Computed values

* PtSSe (space group Cm), Cm order: r²SCAN (remark: doubtful: it includes the strain energy of another functional's geometry) formation energy -0.4 eV/atom
* Li2SiO3 (space group Cmc21, #36): r²SCAN hole mass (harmonic mean over directions) 2.406 m_e
* BiAs (space group R3m, #160): r²SCAN (remark: without LO-TO splitting) highest zone-center phonon 167 cm-1
* Hf2TiMoC4 (space group C2/m, #12), -1.5% [010] uniaxial strain, lateral dimensions fixed: r²SCAN mean distance to the nearest neighbour 2.204 Å, shortest distance from Ti to its first shell of neighbours 2.186 Å, longest distance from Ti to its first shell of neighbours 2.208 Å
* 27R-SiC (space group R3m), +1.5% uniaxial strain along [1-100]: GGA-PBE energy relative to the unstrained cell 3.309 meV/atom, uniaxial stress, positive in tension 6.781 GPa
* CdMgZn2Se4 (space group P-42m), +0.8% biaxial strain in the (110) plane: PET-OMat-S (machine-learned potential) volume 26 Å³/atom
* CoRhAl2 (space group P4/mmm, #123): LDA (VWN) theoretical band gap 0.0 eV
* GaAlP2 (space group R3m, #160), (11-20) plane strained biaxially by -0.75%: GGA-PBEsol energy relative to the unstrained cell 1.286 meV/atom, mean in-plane stress, positive in tension -1.361 GPa
* NiSi2 (space group Fm-3m), at 16 GPa: DFT-LDA volume 12 Å³/atom [experiment: NiSi2 (Fm-3m) at ambient pressure: volume = 13.17 Å³/atom (diffraction)]
* fcc Ge: PBE+rVV10L volume 20 Å³/atom [experiment: Ge (Fd-3m): volume = 22.63 Å³/atom (298 K, diffraction)]
* LiF, (001) plane strained biaxially by +0.5%: r²SCAN volume 8 Å³/atom [experiment: unstrained LiF (Fm-3m): volume = 8.17 Å³/atom (diffraction)]
* ZrNbSi4 (space group Amm2): SevenNet-0 (machine-learned potential) formation energy -0.6 eV/atom
* ScAu2FeO4 (space group C2/m, #12), +1% biaxial strain parallel to (001), zero out-of-plane strain: vdW-DF-cx largest spin moment on one atom 3.863 μB
* In2Ga2NAs3 (space group R3m): PET-OMat-S (machine-learned potential) volume 23 Å³/atom
* ZrMoSiGe (space group Pmm2, #25), at the lattice parameters of ZrTiSiGe: GGA-PBEsol density of states within about 0.2 eV of the Fermi level 0.888 states/eV per atom
* BaI2 (space group Pnma, #62): PET-OMat-S+D3(BJ) (machine-learned potential) (remark: without LO-TO splitting) highest zone-center phonon 110 cm-1